Simulation summary

* Cr4 Ge1 O18 Ti5 (P1): r2SCAN+U volume 10.2 Å³ per atom
* (401)-oriented Cl2 F2 Rb2 Sn1 surface (Pnma): r2SCAN+rVV10 surface energy 0.23 J/m²
* (112̄4)-oriented B2 Cr1 surface (P6₃/mmc), spin-unpolarized: r2SCAN surface energy 3.05 J/m²
* TiNbRu2 (Fm-3m): PBEsol net magnetic moment 0.00 μB per atom
* Cr1 F4 Na2 (P2₁/c): r2SCAN+U formation energy -2.87 eV per atom
* spinel MgCo₂O₄: first-order quasi-harmonic phonons in HSE06 (with r2SCAN's k-mesh correction) volume at 300 K with vibrations by HSE06 9.44 Å³ per atom, share of the positive part of the expansion at 300 K that modes with a negative Grüneisen parameter cancel, by HSE06 5 %
* (011)-oriented Al1 F6 Mg1 N1 O1 surface (Ima2): r2SCAN+rVV10 (remark: may be polar) surface energy 0.65 J/m²
* Au3 Cu1 O6 (P1), temperature: 900, bands: hse06, carriers: electrons, doping: 19: r2SCAN's bands fitted to HSE06's (with spin-orbit coupling) band gap of the bands used, in HSE06 with spin-orbit coupling 1.76 eV
* (112)-oriented Al1 In1 P2 surface (P4̄m2): r2SCAN+rVV10 surface energy 0.98 J/m²
* Li2 O3 Ti1 (Immm): r2SCAN+U volume 8.6 Å³ per atom [measured: Li2 O3 Ti1 (C2/c): volume = 8.86 Å³/atom (diffraction)]
* half-Heusler MgAuSn (F-43m), (110) surface: r2SCAN surface energy 0.90 J/m²
* Cs2 Cu1 Nb1 Te4 (Fddd): HSE06 calculated least direct gap 1.96 eV, calculated band gap with spin-orbit coupling 1.75 eV
* Mg4 Pb3 Tl1 (Im3̄m): r2SCAN volume 25.3 Å³ per atom
* Al4 B4 Mo1 W3 (Pmm2): r2SCAN shear modulus 159 GPa, Young's modulus 390 GPa
* Mg3 O4 Zn1 (Pm3̄m): r2SCAN density 4.46 g/cm³, energy above competing phases 22 meV/atom, cohesive energy 4.86 eV/atom
* Al1 O3 Sr1 (Pm3̄m): G0W0 from r2SCAN narrowing of the bands at the Fermi level by G0W0 from r2SCAN 12 %, occupied bandwidth by G0W0 from r2SCAN 8.71 eV, quasiparticle weight Z at the Fermi level by G0W0 from r2SCAN 0.48